Crystal & Space group & Case & measured & Functional & Remark & Result \\
\hline
Co$_{3}$Fe$_{5}$Pd$_{2}$ & P4/mmm & - & - & LDA & - & D$_{calc}$ 9.694 g/cm3; mean NN distance 2.436 Å; lattice constant a 2.663 Å; lattice constant c 16.16 Å; mean Pd-site bond distance (CN = 14) 2.735 Å \\
yttrium mononitride & P6$_{3}$/mmc & starting from the NiAs-type structure & YN (cubic, Fm-3m): density = 5.87 g/cm³ & PBE & - & D$_{calc}$ 5.655 g/cm3; mean NN distance 2.475 Å; lattice constant a 3.411 Å; lattice constant c 5.997 Å; shortest interatomic distance involving Y 2.475 Å \\
sodium indate & R$\bar{3}$m & - & - & PBE & - & ⟨ε$_{∞}$⟩ 3.943; mean long-wavelength refractive index 1.986 \\
BaCuF$_{4}$ & Cmc2$_{1}$ & +2% uniaxial deformation along [100], cell otherwise fixed & - & PBE & - & density of states within about 0.4 eV of the Fermi energy 0.333 states/eV per atom \\
ordered W$_{0.875}$Mo$_{0.125}$ & C2/m & +0.5% isotropic strain within the (001) plane & - & PBE & - & maximum first-shell bond length around molybdenum 2.769 Å; out-of-plane strain ε$_{⊥}$ for the (001) orientation -0.416 % \\
CaGa2As2 & R-3m & -1% uniaxial strain along [11-20] & - & PBE & - & lowest optical-branch frequency at the BZ center (negative for an imaginary mode) 69.97 cm-1 \\
iridium & - & - & volume = 14.15 Å³/atom (diffraction) & PET-OMAD-S (machine-learned potential) & - & mean atomic volume 14.0 Å^3/atom \\
Sr2TiSnO6 & I4/m & - & - & PBEsol & doubtful & hole eff. mass (directional harmonic avg.) 1.732 mₑ \\
Ga$_{2}$LaO$_{6}$Y & P$\bar{3}$m1 & - & - & PBE & - & theoretical lowest direct bandgap 2.737 eV \\
AgCs$_{3}$O & P6$_{3}$/mmc & - & - & MACE-MPA-0+D3(BJ) (machine-learned potential) & without LO-TO splitting & maximum zone-center phonon frequency (no LO-TO splitting) 289 cm-1 \\
CrMn$_{2}$NSc & P4/mmm & - & - & PET-OMat-S (machine-learned potential) & - & mean atomic volume 11.8 Å^3/atom \\
molybdenum monoarsenide & P6$_{3}$/mmc & - & - & PBE & - & density of states within about 0.2 eV of the Fermi energy 0.505 states/eV per atom; avg. Fermi velocity v$_{F}$ 5.271 10⁵ m/s \\